First-principles data

Within r2SCAN, CrMo₂Ta₃ [Cmmm, orthorhombic] is found to have a volume per atom of 16.2 Å^3/atom.
Ti4Au2Zn5 [P2/m] was studied in r2SCAN, where its volume per atom equals 16.0 Å^3/atom.
Measurements on Gd3Zn11 (Immm) find a volume of 18.25 Å³/atom (diffraction). Within r2SCAN, Gd3Zn11 [Immm] is found to have a volume per atom of 17.7 Å^3/atom.
Within r2SCAN, LiY3SiS7 [P63] is found to have a volume per atom of 20.0 Å^3/atom.
Within r2SCAN+rVV10, Hf2TiTe4 [C2/m] is found to have a volume per atom of 25.9 Å^3/atom.
Within r2SCAN+rVV10, B₄Br₄P₂ [P2₁/c, monoclinic] is found to have a volume per atom of 24.3 Å^3/atom.
ZrTaS4 [P2/m] was studied in r2SCAN+rVV10, where its volume per atom equals 20.9 Å^3/atom.
As₂LaNi₂Sr [P3̄m1, trigonal] was studied in r2SCAN, where its volume per atom equals 21.1 Å^3/atom.
Sr2ZnSbAs [Cmc21] was studied in r2SCAN+rVV10, where its volume per atom equals 29.2 Å^3/atom.
Within r2SCAN+rVV10, Na2USnSe4 [P2/m] is found to have a volume per atom of 26.3 Å^3/atom.
Within r2SCAN+rVV10, Ca7TeBr12 [R-3] is found to have a volume per atom of 33.8 Å^3/atom.
As₄Ca₂IrPd₃ [P4̄m2, tetragonal] was studied in r2SCAN, where its volume per atom equals 18.8 Å^3/atom.
Within r2SCAN, AcPt₂Si₂ [P4/nmm, tetragonal] is found to have a volume per atom of 19.2 Å^3/atom.
MnS₄ZnZr [Imma, orthorhombic] was studied in r2SCAN, where its volume per atom equals 20.4 Å^3/atom.
Within r2SCAN, MnRu3 [P63/mmc] is found to have a volume per atom of 13.5 Å^3/atom.
Within r2SCAN+rVV10, Ba4CuInS6 [P21/c] is found to have a volume per atom of 27.4 Å^3/atom.
Within r2SCAN+U, Ba₂CuLa₄O₁₀Pt [Cmmm, orthorhombic] is found to have a volume per atom of 15.5 Å^3/atom.
Ca₃InMg₂Pt₃ [Amm2, orthorhombic] was studied in r2SCAN, where its volume per atom equals 21.8 Å^3/atom.
Within r2SCAN+U, CaFeLaO₄ [I4mm, tetragonal] is found to have a volume per atom of 13.1 Å^3/atom.
Experimentally, Cl8Hg2PdRb2 (C2/m) has a volume of 27.85 Å³/atom (diffraction). Within r2SCAN+rVV10, Cl₈Hg₂PdRb₂ [C2/m, monoclinic] is found to have a volume per atom of 26.8 Å^3/atom.
GePt₂Zr₂ [P4/mbm, tetragonal] was studied in r2SCAN, where its volume per atom equals 18.8 Å^3/atom.
Within r2SCAN+rVV10, C₁₄H₁₂Cl₄Sn [C2/c, monoclinic] is found to have a volume per atom of 12.1 Å^3/atom.
Within r2SCAN+U+rVV10, Br₈RbSn₂V [P1̄, triclinic] is found to have a volume per atom of 32.4 Å^3/atom.
CeRhSe₃ [Pnma, orthorhombic] was studied in r2SCAN, where its volume per atom equals 21.9 Å^3/atom.
CInTi₄ [Cmcm, orthorhombic] was studied in r2SCAN, where its volume per atom equals 15.8 Å^3/atom.
Cu₂Ge₃Sr₃ [Cmcm, orthorhombic] was studied in r2SCAN, where its volume per atom equals 24.6 Å^3/atom.
Cl₅ORb₂W [I4mm, tetragonal] was studied in r2SCAN+U+rVV10, where its volume per atom equals 26.2 Å^3/atom.
B₂HfRu₅V₂ [P4/mbm, tetragonal] was studied in r2SCAN, where its volume per atom equals 12.9 Å^3/atom.
Within r2SCAN, CoRuIr [Imm2] is found to have a volume per atom of 12.9 Å^3/atom.
Within r2SCAN, ScPd8Sb2 [Immm] is found to have a volume per atom of 16.8 Å^3/atom.
FeO₆V₂ [P4₂nm, tetragonal] was studied in r2SCAN+U, where its volume per atom equals 9.9 Å^3/atom.
Eu₃GeO₅ [Cmc2₁, orthorhombic] was studied in r2SCAN, where its volume per atom equals 14.9 Å^3/atom.